First-principles data

CaSn2 in P-3m1, trigonal, uniaxial strain ∥ [11-20]: +1.5% by optPBE-vdW -> lowest optical phonon at the zone centre (negative if imaginary) 123.8 cm⁻¹
Ir2PtNi in I-4m2, tetragonal, (001) in-plane biaxial strain of -0.75% by DFT-HSE06 -> lowest optical phonon at the zone centre (negative if imaginary) 139.9 cm⁻¹
Ti4S5Te3 in P3m1, trigonal by r2SCAN+D3(BJ) -> lowest optical phonon at the zone centre (negative if imaginary) 16.19 cm⁻¹
NaBVO4 in I-4, tetragonal by DFT-r2SCAN -> lowest optical phonon at the zone centre (negative if imaginary) 136.4 cm⁻¹
Mg2CoZn2Cu in C2/m, monoclinic by DFT-r2SCAN -> lowest optical phonon at the zone centre (negative if imaginary) 102.2 cm⁻¹
Pd2CuSn4 in R-3m, rhombohedral by DFT-r2SCAN -> lowest optical phonon at the zone centre (negative if imaginary) 50.47 cm⁻¹
bismuth sodium titanate (NaBiTi2O6) in P4mm, tetragonal by r2SCAN+D3(BJ)-ATM -> lowest optical phonon at the zone centre (negative if imaginary) 81.38 cm⁻¹, mean electronic relative permittivity 5.085, long-wavelength refractive index (mean over directions) 2.255, birefringence (extraordinary less ordinary index) -0.072; vs lab value: Na0.5Bi0.5TiO3 (alloy, R3c): refractive index 2.346 (film, at 2066 nm, ellipsometry)
MgZnGeSe4 in I-4 by DFT-PBEsol -> lowest optical phonon at the zone centre (negative if imaginary) 66.02 cm⁻¹, mean electronic relative permittivity 6.694, long-wavelength refractive index (mean over directions) 2.587, birefringence (extraordinary less ordinary index) 0.060
Te2Se in P63mc by PET-OMat-S+D3(BJ) (machine-learned potential) -> lowest optical phonon at the zone centre (negative if imaginary) 23.80 cm⁻¹
Zr4PtZn in Cmmm by PET-OMAD-S (machine-learned potential) -> lowest optical phonon at the zone centre (negative if imaginary) 23.03 cm⁻¹
BiCuOS in P4/nmm by DFT-r2SCAN -> lowest optical phonon at the zone centre (negative if imaginary) 42.14 cm⁻¹
RbKH2I4 in I222 by HISS -> lowest optical phonon at the zone centre (negative if imaginary) 24.96 cm⁻¹
In3SbTe2 in Immm, at 0.5 GPa by DFT-r2SCAN -> lowest optical phonon at the zone centre (negative if imaginary) 49.51 cm⁻¹
LiIn2BiI6 in R3, rhombohedral by PET-MAD-S 1.6 (machine-learned potential) -> lowest optical phonon at the zone centre (negative if imaginary) 13.59 cm⁻¹
TiZrC2 in R-3m, rhombohedral by MACE-MPA-0 (machine-learned potential) -> lowest optical phonon at the zone centre (negative if imaginary) 189.7 cm⁻¹
Ni3Sn-type Ni3In, (11-20) in-plane biaxial strain of +3% by DFT-r2SCAN -> lowest optical phonon at the zone centre (negative if imaginary) 79.66 cm⁻¹
Co2Al2Si in P-3m1, trigonal, uniaxial strain ∥ [0001]: -2% by DFT-PBEsol -> lowest optical phonon at the zone centre (negative if imaginary) 234.8 cm⁻¹
gamma''-NbNi3, under uniaxial strain of +1% in the [110] direction, other dimensions fixed by DFT-r2SCAN -> lowest optical phonon at the zone centre (negative if imaginary) 178.8 cm⁻¹
RhPt5 in Cmmm, orthorhombic, (010) in-plane biaxial strain of +1.5% by DFT-PBEsol -> lowest optical phonon at the zone centre (negative if imaginary) 110.2 cm⁻¹
NiAuIn in Imma, +3% uniaxial strain along [010], other dimensions held by DFT-r2SCAN -> lowest optical phonon at the zone centre (negative if imaginary) 21.82 cm⁻¹
Hf3FeRh2 in P4/mmm by SevenNet-0 (machine-learned potential) (remark: doubtful: it relaxed to a cell whose proportions differ from the given one's by over 8%) -> lowest optical phonon at the zone centre (negative if imaginary) 46.16 cm⁻¹
MgZr4Ag in P4/mmm, tetragonal by SevenNet-l3i5 (machine-learned potential) -> lowest optical phonon at the zone centre (negative if imaginary) 64.56 cm⁻¹
BeCdZn2Te4 in Cm by DFT-r2SCAN -> lowest optical phonon at the zone centre (negative if imaginary) 38.78 cm⁻¹, mean electronic relative permittivity 7.558, long-wavelength refractive index (mean over directions) 2.749
B2 IrAl in Pm-3m, +0.75% biaxial strain in the (110) plane by MACE-MPA-0 (machine-learned potential) -> lowest optical phonon at the zone centre (negative if imaginary) 236.9 cm⁻¹